1. Sb4As3Te (Pm, monoclinic): r²SCAN+rVV10 formation energy 0.04 eV per atom
2. selenospinel CuRh2Se4: r²SCAN formation energy -0.48 eV per atom
3. LaPd2O4 (I41/a, tetragonal): r²SCAN formation energy -1.77 eV per atom
4. Y5W2O12 (C2/m, monoclinic): r²SCAN+U formation energy -3.38 eV per atom
5. TaW5 (Cmmm, orthorhombic): revTPSS formation energy -0.07 eV per atom
6. Lu6In5SbO18 (P1, triclinic): r²SCANh formation energy -2.77 eV per atom
7. Sc2RuIn (P4/mmm, tetragonal): r²SCAN formation energy -0.66 eV per atom
8. KAg7Al8O16 (P1, triclinic): r²SCANh formation energy -2.21 eV per atom
9. Nb5In (C2/m, monoclinic): r²SCAN formation energy 0.01 eV per atom
10. Ga2GeSiSb2 (P3m1, trigonal): r²SCAN+rVV10 formation energy -0.02 eV per atom
11. LiSnP (R-3m, rhombohedral): r²SCAN+rVV10 formation energy -0.41 eV per atom
12. GdPd3 (Pm-3m, cubic): r²SCAN formation energy -0.85 eV per atom; vs expt.: formation enthalpy = -319 kJ/mol (powder, direct synthesis calorimetry)
13. CoPt3O6 (Cmmm, orthorhombic): r²SCAN+U+rVV10 formation energy -0.85 eV per atom
14. AgAsS2 (R-3): r²SCAN+rVV10 formation energy -0.18 eV per atom
15. Ba16HfZr3Ti12O48 (I4mm, tetragonal): HSE formation energy -3.27 eV per atom
16. Pb15Tm8SnSb8O48 (P1): r²SCANh formation energy -2.09 eV per atom
17. Al2CTe (I-42d, tetragonal): r²SCAN formation energy -0.26 eV per atom
18. K3I2Br (P-3m1): r²SCAN+rVV10 formation energy -1.78 eV per atom
19. InGa5N6 (P3m1, trigonal): r²SCAN formation energy -0.53 eV per atom
20. ZrIrZn (Pnma, orthorhombic): r²SCAN formation energy -0.72 eV per atom
21. Cu4ScAl3(SO4)8 (C2/m): r²SCANh formation energy -1.76 eV per atom
22. SrCa4Pd2Sb (I4/mcm, tetragonal), spin-unpolarized: r²SCAN formation energy -0.74 eV per atom
23. TiCuIn (Cmcm, orthorhombic): r²SCAN formation energy -0.17 eV per atom
24. Li2PdP2O7 (Imma, orthorhombic): r²SCAN+rVV10 formation energy -2.17 eV per atom